Calculated properties

MGGAC predicts that CaMgTe₂ [R3̄m] has an electron band mass of 0.40 m_e.
vdW-DF-cx predicts that Cs2ThBr5I [I4mm] (remark: doubtful) has a direction-averaged hole mass mh (harmonic mean) of 1.272 m_e.
PBEsol gives GaAl₃N₄ [Cm] ((001) biaxial strain, ε∥ = -1.5%, ε⊥ = 0) a calculated E_gap of 3.6 eV. Experiment gives Al0.75Ga0.25N (alloy, wurtzite, P63mc) a band gap of 5.25 eV (film, 300 K, deep-UV photoluminescence).
PBEsol gives cubic gallium(III) nitride a frequency of the highest optical mode at Γ in the computed cell of 668.8 1/cm.
MACE-MPA-0 (machine-learned potential) predicts that PtIr2Cu3 [P-6m2] (+2.25% biaxial strain in the (0001) plane, other dimensions held) has a lowest Γ-point phonon frequency excluding acoustic modes (imaginary reported as negative) of 40.68 1/cm.
HSE06 gives Pb₃SSe₂ [P3̄m1] a calculated E_gap of 0.8 eV.
PBEsol predicts that Ag₃TiF₇ [Cm] has a lowest Γ-point phonon frequency excluding acoustic modes (imaginary reported as negative) of 31.93 1/cm, a mean clamped-ion dielectric constant of 3.810 and a directionally averaged long-wavelength refractive index of 1.952.
HSE06 gives Ba₄CaTe₅ [I4/mmm] (biaxially strained by +2.4% in the (110) plane) (remark: without LO-TO splitting) a highest-frequency Γ mode without LO–TO splitting of 150 1/cm.
vdW-DF2 gives SrGa₄O₇ [C2/c] a formation energy from the elements of -2.3 eV/atom.
r2SCAN gives CuAg₂C₃N₃S₃ [Cm] ((001) biaxial strain, ε∥ = +3.6%, ε⊥ = 0) a ⟨dNN⟩ of 1.528 Å, a shortest bond length from S to its first coordination sphere of 1.662 Å and a distance from sulfur to the furthest atom in its first coordination sphere of 1.665 Å.
r2SCAN predicts that V4ZnSnC2 [P-6m2] has a DOS within ~0.2 eV of EF of 0.661 states/eV per atom.
PBEsol predicts that LaMn₂Ga₂ [I4/mmm] (remark: not the ground state) has a vt (polycrystal) of 2.111 km/s and a θD from elastic constants of 268.0 K.
PBEsol predicts that CoAgCu₃ [R3m] has a DOS within ~0.2 eV of EF of 0.583 states/eV per atom, a spin polarization near EF of -48.14 %, a Voigt–Reuss–Hill shear modulus of 60.43 GPa, an E_Hill of 161.4 GPa, a c11 of 278.8 GPa and a c12 of 127.2 GPa.
HSE06 gives YIrCoSi₂ [I4̄m2] a volume per atom of 15 Å³/atom.
PBEsol predicts that OsGa₃ [P4₂/mnm] (at p = 3 GPa) has a volume per atom of 17 Å³/atom.
PET-OMAD-S (machine-learned potential) gives Cd₂ZnSeTe₂ [P3m1] a lowest Γ-point phonon frequency excluding acoustic modes (imaginary reported as negative) of 26.92 1/cm, an orientation-averaged phonon thermal conductivity at 300 K of 4.259 W m-1 K-1, a lattice thermal conductivity perpendicular to the c axis at 300 K of 4.566 W m-1 K-1, a phonon thermal conductivity along the c-axis at 300 K of 3.645 W m-1 K-1 and an orientation-averaged phonon thermal conductivity at 300 K for isotopically pure material of 4.316 W m-1 K-1.